Calculated properties

Experimentally, GaSe0.5S0.5 (alloy, layered hexagonal, P63/mmc) has a highest zone-centre phonon of 340 cm⁻¹ (Raman spectroscopy). We ran DFT (LDA) on Ga2SeS in P-6m2 (remark: without LO-TO splitting) and found that its highest zone-center phonon frequency is 351 cm-1. Measurements on SnO2 (rutile, P42/mnm) find a highest zone-centre phonon of 776 cm⁻¹ (single crystal, B2g, Raman). We ran DFT-PBE on SnO2 in P4_2/nmc (remark: without LO-TO splitting) and found that its highest zone-center phonon frequency is 663 cm-1. When hcp Au ((11-20)-plane biaxial strain: +0.8%) is calculated with PBE+D3 (remark: without LO-TO splitting), the highest zone-center phonon frequency is 144 cm-1. When PbCa2F6 in P-3m1 is calculated with PET-MAD-S 1.6 (machine-learned potential) (remark: without LO-TO splitting), the highest zone-center phonon frequency is 386 cm-1. When TiN ((001)-plane biaxial strain: -0.75%) is calculated with DFT-PBEsol (remark: without LO-TO splitting), the highest zone-center phonon frequency is 560 cm-1. When BaMn2O3 in Cmmm is calculated with CHGNet 0.3.0 (machine-learned potential) (remark: doubtful: it relaxed to a cell whose proportions differ from the given one's by over 8%; without LO-TO splitting), the highest zone-center phonon frequency is 402 cm-1. Experimentally, unstrained ZnSe (zinc blende, F-43m) has a highest zone-centre phonon of 205 cm⁻¹ (powder, 300 K, Raman scattering). When hexagonal ZnSe ((0001)-plane biaxial strain: +1%) is calculated with DFT-PBE (remark: without LO-TO splitting), the highest zone-center phonon frequency is 202 cm-1. When Al2SeS in P6_3mc is calculated with PET-MAD-S 1.6+D3(BJ) (machine-learned potential) (remark: without LO-TO splitting), the highest zone-center phonon frequency is 454 cm-1. We ran CHGNet 0.3.0 (machine-learned potential) on Pb4Se3S in Pm-3m (remark: without LO-TO splitting) and found that its highest zone-center phonon frequency is 56 cm-1. Experiment gives unstrained ZrO2 (tetragonal, P42/nmc) a highest zone-centre phonon of 648 cm⁻¹ (powder, Raman spectroscopy). We ran CHGNet 0.3.0 (machine-learned potential) on tetragonal ZrO2 ((001)-plane biaxial strain: -1.2%) (remark: without LO-TO splitting) and found that its highest zone-center phonon frequency is 586 cm-1. When InGaS3 in R-3 is calculated with DFT-PBE (remark: without LO-TO splitting), the highest zone-center phonon frequency is 332 cm-1. We ran DFT-PBEsol on a 2D slab of TiS2 (cell parameters taken from TiSe2) (remark: without LO-TO splitting) and found that its highest zone-center phonon frequency is 357 cm-1. Experimentally, C (diamond, Fd-3m) has a highest zone-centre phonon of 1332.3 cm⁻¹ (triply degenerate, only first-order mode, Raman). We ran DFT (LDA) on rhombohedral graphite (C) in R-3m (remark: without LO-TO splitting) and found that its highest zone-center phonon frequency is 1599 cm-1. When alpha-PbO ((001)-plane biaxial strain: -1%) is calculated with PBE+D3(BJ) (remark: without LO-TO splitting), the highest zone-center phonon frequency is 411 cm-1. We ran PET-OMAD-S (machine-learned potential) on HfTiN2 in P-6m2 (remark: without LO-TO splitting) and found that its highest zone-center phonon frequency is 681 cm-1. When TeMoO6 in P4mm is calculated with DFT-PBEsol (remark: without LO-TO splitting), the highest zone-center phonon frequency is 956 cm-1.